r2SCAN+D4, under hydrostatic pressure run on GdFeO3 in Pnma, #62 finished: bulk modulus B = 193 GPa; vs experiment: bulk modulus 182 GPa (GdFeO3-type perovskite, isothermal, from high-pressure compression)
GGA-PBEsol run on Cs2PdSe8 in I41/acd, #142 finished: unit cell dimension a = 14.889 Å, c lattice constant = 12.873 Å
OFR2 run on ZrSiS in P4/nmm, #129 (remark: the same as without the splitting, since it is a metal in OFR2) finished: highest Γ-point phonon frequency including LO-TO splitting = 345 cm-1
PBE+D3 run on Ca4LaO(BO3)3 in Cm, #8 finished: bulk modulus B = 98 GPa
HSEsol run on orthorhombic Ag8GeS6 finished: computed min. direct gap = 1.47 eV; vs experiment: band gap 1.39 eV (single crystal, photocurrent quantum yield spectra)
optB86b-vdW run on T′-phase Nd2CuO4 finished: formation energy per atom = -2.75 eV/atom
r2SCAN+rVV10 run on ThRh3 in Pm-3m, #221 finished: cohesive energy = 6.68 eV/atom
PBE+D3 run on delafossite CuCrO2 finished: volume per atom = 10.7 Å3/atom; vs experiment: volume 10.91 Å³/atom (diffraction)
r2SCAN0 run on SbTeI in C2/m, #12 finished: computed bandgap energy = 1.99 eV; vs experiment: SbTeI (phase not stated): optical gap 1.28 eV (in the basal plane, E perpendicular to c)
PET-OMATPES (a learned potential that was trained on r2SCAN), at its own relaxed structure and not DFT's run on AuCu3-type LuPd3 finished: volume per atom = 16.5 Å3/atom; vs experiment: volume 16.35 Å³/atom (diffraction)
MS2 run on hexagonal NbB2 finished: formation energy per atom = -0.70 eV/atom; vs experiment: formation enthalpy -60 kcal/mol, or -0.867 eV/atom (298 K)
GGA-PBEsol run on zincblende CdS finished: formation energy per atom = -0.64 eV/atom; vs experiment: formation enthalpy -147.6 kJ/mol (powder, 298 K, oxide melt drop solution calorimetry)
r2SCAN0 run on skutterudite CoAs3, on the r2SCAN structure finished: computed min. direct gap = 1.48 eV; vs experiment: band gap 0.25 eV (skutterudite, approximate)
r2SCAN+D4 run on orthorhombic SiS2 finished: unit cell dimension a = 5.540 Å, unit-cell edge length b = 9.651 Å, c lattice constant = 5.523 Å; vs experiment: a = 5.564 Å (structure determination, on the paper's own axes)
HSEsol run on corundum-type V2O3 in R-3c, #167 finished: computed bandgap energy = 1.82 eV; vs experiment: V2O3 (monoclinic, antiferromagnetic insulator, C2/c): band gap 0.75 eV (single crystal, optical conductivity)
r2SCAN+rVV10 run on L10 FePt in P4/mmm, #123 finished: volume per atom = 13.8 Å3/atom; vs experiment: volume 13.80 Å³/atom (diffraction)
revPBE+D3 run on ZnAl2O4 spinel finished: c33 = 279 GPa, c44 = 138 GPa, c66 = 138 GPa; vs experiment: C44 139 GPa (spinel, single crystal, 298 K, Brillouin scattering)
AM05 run on GaCl3 in C2/m, #12 (remark: it relaxed far from the starting structure) finished: unit cell dimension a = 15.958 Å, unit-cell edge length b = 10.029 Å, c lattice constant = 9.418 Å, ∠(a, c) = 133.01 degrees
vdW-DF2 run on orthorhombic Mo2C finished: formation energy per atom = -0.01 eV/atom; vs experiment: formation enthalpy -0.181 eV/atom (orthorhombic, 298 K)
DFT-LDA run on alpha-FeP4 in P21/c finished: formation energy per atom = -0.51 eV/atom
GGA-PBEsol run on Ba6Al4(B6O13)(B6O14)(BO3)2 in P-1 finished: formation energy per atom = -2.81 eV/atom
PBE0 run on zincblende BP in F-43m, #216 finished: ΘD = 1105 K; vs experiment: Debye temperature 980 K (sphalerite, approximate)
GGA-PBEsol run on CsCu2I3 in Cmcm, #63 finished: unit cell dimension a = 10.060 Å, unit-cell edge length b = 13.068 Å, c lattice constant = 6.090 Å; vs experiment: a = 10.505, b = 13.147, c = 6.072 Å (diffraction, on the paper's own axes)
HSEsol run on alpha-quartz GeO2 in P3121, #152 finished: formation energy per atom = -1.74 eV/atom; vs experiment: formation enthalpy -550 kJ/mol, or -1.9 eV/atom (298 K, thermochemical tables)